DFT results

compound; space group; case; theory; remark; result; expt.
SrO; P4/nmm; -; rigid-ion Morse (force field); doubtful: it relaxed to a cell whose proportions differ from the given one's by over 8%; E − E(P63/mmc) 49.43 meV/atom; -
B2NP; P3m1; -; DFT (PBEsol); -; elastic stiffness c44 166.0 GPa; -
ScCsRb2F6; I4/m; +1.2% isotropic strain within the (110) plane; PET-MAD-S 1.6+D3(BJ) (machine-learned potential); -; "energy difference ΔE with respect to the unstrained lattice 1.200 meV/atom; average in-plane normal stress (+ tensile, − compressive) 0.812 GPa"; -
NbHf5C4; P-3m1; -; MACE-MPA-0 (machine-learned potential); -; ΔH_f -0.68 eV atom⁻¹; -
Si2GeN4; P21/m; +1% [100] uniaxial strain; DFT-LDA; doubtful; electron effective mass m* 0.50 mₑ; -
3R-InAgO2; -; -1% isotropic strain within the (0001) plane; DFT (PBEsol); -; "unit cell dimension a 3.246 Å; cell length c 18.93 Å; crystal density 7.345 g/cm³; average nearest-neighbor distance 2.090 Å; d_min(O–first shell) 2.064 Å; maximum first-shell bond length around oxygen 2.168 Å"; unstrained InAgO2 (3-layer polytype, R-3m): a = 3.276, c = 18.875 Å (powder X-ray diffraction)
CoCl2; P-3m1; -; DFT-LDA; -; magnetization M 1.00 μB per atom; -
cubic PbTiO3; Pm-3m; started as Pmmm; DFT (PBE); -; computed band-gap energy 1.64 eV; -